First-principles data

With PW91, we obtain for Na2Re2AsP [No. 99] (+3% biaxial strain in the (001) plane) a volume of 19.7 A^3/atom. Calculations on Mo2S3Se [P21/m] (-2.4% biaxial strain in the (001) plane) with r²SCAN+D3(BJ) yield a cell parameter a of 5.408 angstrom, a cell length b of 3.124 angstrom, a c-axis lattice parameter of 12.68 angstrom, a ρ of 5.690 g cm⁻³, a mean nearest-neighbour (NN) spacing of 2.404 angstrom and a shortest bond length from Se to its first coordination sphere of 2.506 angstrom. Calculations on NaBiS2 [No. 166] (+2.25% biaxial strain in the (0001) plane, other dimensions held) with MACE-MPA-0 (machine-learned potential) yield an E_strain of 7.827 meV atom⁻¹ and a mean biaxial stress (tension positive) of 2.167 GPa. With r²SCAN, we obtain for hexagonal diamond (C) (+1.6% biaxial strain in the (0001) plane, other dimensions held) a calculated energy gap of 3.69 eV. When unstrained C (diamond, Fd-3m) is measured, the band gap is 5.5 eV (300 K). With PBE, we obtain for Na5CoSO2 [No. 123] a volume of 19.1 A^3/atom. When Na5CoSO2 (P4/mmm) is measured, the volume is 18.92 Å³/atom (diffraction). With PBEsol, we obtain for MnFePtNi [No. 99] a near-Fermi-level density of states (DOS, window half-width ≈ 0.4 eV) of 0.915 states/eV per atom and a maximum atom-resolved spin moment of 3.052 Bohr magnetons. Calculations on InScO3 [No. 194] with MACE-MPA-0 (machine-learned potential) yield a volume of 13.2 A^3/atom. Calculations on cubic MoO3 with PET-MAD-S 1.6 (machine-learned potential) yield a polycrystalline longitudinal sound velocity of 9.026 km/s, a transverse acoustic velocity v_T in polycrystalline form of 4.993 km/s and a θ_D^el of 693.4 K. As measured, MoO3 (Pnma) has a Debye temperature of 340 K (calorimetric, specific heat).